## RuCu (P-6m2)
PBEsol results
formation energy per atom: 0.34 eV atom⁻¹

## trigonal HfNbCN (P3m1)
PET-OMAD-S (machine-learned potential) results
atomic volume: 11.6 Å^3/atom

## WMoGeSi3 (P4mm), -2% biaxial strain in the (001) plane
LDA results
computed band gap: 0.00 eV

## orthorhombic ordered Sn0.5Si0.5C (Pmm2), same cell size and shape as GeSiC2
PBEsol results
electronic DOS in a window of about ±0.2 eV centered on the Fermi energy: 0.196 states/eV per atom
⟨v_F⟩: 8.034 10⁵ m/s

## marcasite-type RuSb2
r²SCAN results
atomic volume: 21.5 Å^3/atom
lab value: volume = 21.05 Å³/atom (diffraction)

## tetragonal Sc2O2Te (I4/mmm)
SevenNet-0 (machine-learned potential) results
frequency of the lowest Γ-point optical mode (negative values denote imaginary frequencies): 43.98 cm-1

## CdI2-type MgBr2 (P-3m1)
HSE06@PBE results
computed smallest direct gap: 5.552 eV
lab value: band gap = 8.2 eV

## cubic ordered Al0.75Ga0.25P (P-43m), +1.6% (111) biaxial strain
PBE results
computed band gap: 1.49 eV

## orthorhombic NaCuFeO2 (Pnma)
r²SCAN results
largest local magnetic moment (spin contribution): 3.670 μB

## Co3Fe (C2/m), +1.2% biaxial strain in the (001) plane
PBEsol results
maximum distance from Co to its first-shell neighbors: 2.507 Å
ε_zz (z normal to the (001) plane): -1.239 %

## WRhCd2 (Fm-3m)
PBE results
computed band gap: 0.00 eV

## ordered W0.5Mo0.5Se2, nanosheet
PBE0@PBE results
ionization potential: 5.76 eV

## ordered GeS0.5Se0.5, nanosheet, biaxial strain ε_∥ = +2%
PBE results
direction-averaged hole mass m_h (harmonic mean): 0.254 m0

## rhombohedral HfSnSe4 (R-3m)
PBE results
formation energy per atom: -0.60 eV atom⁻¹

## trigonal ordered Mg0.5Zn0.5O (P3m1), ordered P3m1 structure with 12% unlike-atom pairs
SevenNet-0 (machine-learned potential) results
energy per atom referenced to the P3m1-ordered phase with 38% unlike pairs: 5.865 meV atom⁻¹

## rhombohedral Hg2PH (R3m)
PBEsol results
electronic DOS in a window of about ±0.2 eV centered on the Fermi energy: 0.330 states/eV per atom
⟨v_F⟩: 5.188 10⁵ m/s